Calculated properties

r2SCAN predicts that PtNiAl2 (P4/mmm) has an intrinsic resistivity at 300 K of 12.1 μΩ-cm.
MACE-MPA-0 (machine-learned potential) predicts that Sc$_3$PtO (#221) has a longitudinal sound velocity v$_l$ (polycrystalline) of 5.132 km s⁻¹, a transverse sound velocity v$_t$ of the polycrystalline aggregate of 2.732 km s⁻¹ and a Θ$_D$ (elastic) of 356.7 K.
HSE06@PBE predicts that YAlP2 (P3m1) has a computed band gap E$_g$ of 2.09 eV.
TPSS gives Zr$_2$CAs (#160) a formation energy of -1.07 eV atom⁻¹.
WC predicts that Ti$_3$W$_3$Au$_2$ (#155) has a computed band gap E$_g$ of 0.00 eV.
SOGGA11 gives Ta4C2PS (P-6m2) a volume per atom of 13.9 Å³ per atom.
PBEsol gives RuRh$_3$ (#123) an intrinsic resistivity at 300 K of 6.9 μΩ-cm.
HSE06 gives InGa$_2$AlAs$_4$ (#25) (+0.8% biaxial strain in the (100) plane) a lattice constant a of 4.067 Å, a b-axis length of 4.122 Å, a c of 11.70 Å, a density of 4.917 g/cm^3, a mean NN distance of 2.496 Å and a shortest In–neighbor distance in the first coordination shell of 2.618 Å.
LDA predicts that InAlAsBi (#17) has a formation energy of -0.07 eV atom⁻¹.
mBEEF gives zinc-blende GaSb (F-43m) a volume per atom of 29.2 Å³ per atom.
HSE06+BSE predicts that TlHI$_2$ (#15) has a 589 nm refractive index with excitonic contributions included of 2.588.
r2SCAN gives LaGaOS$_2$ (#29) a volume per atom of 20.2 Å³ per atom.
MS0 predicts that Cd$_3$Hg$_2$S$_5$ (#160) (-1% uniaxial strain along [0001]) has a computed band gap E$_g$ of 0.48 eV.
PET-OMAD-S (machine-learned potential) gives Ca$_3$Bi$_2$ (#164) a formation energy of -0.88 eV atom⁻¹. In the lab, it shows a formation enthalpy of -448 kJ/mol (La2O3 type (D5_2), 298 K).
MACE-MPA-0 (machine-learned potential) gives FePd$_2$Cu (#123) (+0.75% uniaxial strain along [001]) a lowest zone-center optical phonon frequency (negative if imaginary) of 101.6 cm⁻¹.
Stillinger-Weber (force field) predicts that Zn$_3$STe$_2$ (#36) has a lowest zone-center optical phonon frequency (negative if imaginary) of 75.15 cm⁻¹.
HSEsol gives NaBiSeTe (#160) a computed minimum direct energy gap of 1.978 eV.
WC gives WTi$_2$C$_3$ (#38) a DOS near E$_F$ (about ±0.2 eV) of 0.734 states/eV per atom.
LDA predicts that Rb$_2$PdClF$_2$Br (#38) has a volume per atom of 22.5 Å³ per atom.
r2SCAN predicts that CsCl-type PdCu has a formation energy of -0.13 eV atom⁻¹. Experimentally, PdCu (Pm-3m) has a formation enthalpy of -25.3 kJ/mol, or -0.131 eV/atom.
r2SCAN+D3(BJ) gives InGaSeTe (#156) (-1% biaxial strain in the (0001) plane) an E(ε) − E(0) of 1.664 meV per atom and an average in-plane stress (tensile positive) of -0.903 GPa.
MACE-MPA-0 (machine-learned potential) gives YPdZnSi$_2$ (#119) a compression modulus of 107 GPa.
HSE06 gives YInCO (#166) a density of 6.190 g/cm^3, a mean NN distance of 2.250 Å, a lattice constant a of 3.595 Å, a c of 33.33 Å and an In-site bond distance averaged over the first neighbor shell of 2.154 Å.
PBEsol gives SrAuBi (#194) a formation energy of -0.73 eV atom⁻¹.
BEEF-vdW predicts that YHfPt4Ga2 (P-6m2) has a DOS near E$_F$ (about ±0.2 eV) of 0.510 states/eV per atom.
revPBE0 predicts that Tl$_3$Ga$_3$SeS$_2$Te$_3$ (#1) (at 1 GPa) has a computed minimum direct energy gap of 1.462 eV.
optB88-vdW predicts that Ca$_2$BrCl$_7$ (#1) has a reciprocal of the direction-averaged inverse hole effective mass of 2.349 m_0 and an enthalpy of mixing ΔH$_{mix}$ from the P-1 end members CaCl$_4$ and CaBr$_4$ of 10.93 meV per atom.
PBEsol+SOC gives ZrCo$_2$P$_2$ (#139) a net magnetic moment μ of 0.20 Bohr magnetons per atom.
HSE06+D3 gives OsO$_4$ (#121) (at 8 GPa) a computed band gap E$_g$ of 4.08 eV.
r2SCAN+D3(BJ)-ATM predicts that Cu$_7$Al (#225) has a DOS near E$_F$ (about ±0.2 eV) of 0.249 states/eV per atom.
r2SCAN gives ScGaCu$_2$O$_4$ (#164) (1 + 1 superlattice) a formation energy of -2.05 eV atom⁻¹.
PBEsol gives MnAlSi (#62) a Θ$_D$ (elastic) of 765.1 K.